Simulation summary

Task: estimate the HSE06 result for GeOSr3 (Imma).
Answer: V/N 25.8 Å³ per atom
In experiments on GeOSr3 (Pnma), the volume is 25.73 Å³/atom (diffraction).

Q: What does HSE06+D3(BJ) give for Ga4TeS3 (P3m1) (-0.75% biaxial strain in the (0001) plane)?
A: The V/N is 22.7 Å³ per atom.

Q: What does MACE-MPA-0+D3(BJ) (machine-learned potential) give for BiSbIn2O6 (R3)?
A: The V/N is 14.7 Å³ per atom.

Task: estimate the MACE-MPA-0 (machine-learned potential) result for Co3Ni2 (R-3m).
Answer: V/N 10.9 Å³ per atom

Task: estimate the r2SCAN result for BrCl3CsLi2Rb (Cm).
Answer: V/N 29.6 Å³ per atom

Q: What does r2SCAN give for IrPtSn4 (P4/mmm) ((001)-plane biaxial strain: -1.6%)?
A: The V/N is 21.7 Å³ per atom.

Task: estimate the PET-OMat-S (machine-learned potential) result for cubic AsB (F-43m) ((110)-plane biaxial strain: -1%).
Answer: V/N 13.7 Å³ per atom
In experiments on unstrained AsB (F-43m), the volume is 13.63 Å³/atom (diffraction).

Task: estimate the LDA result for Ti7NbC4 (R3m).
Answer: V/N 12.8 Å³ per atom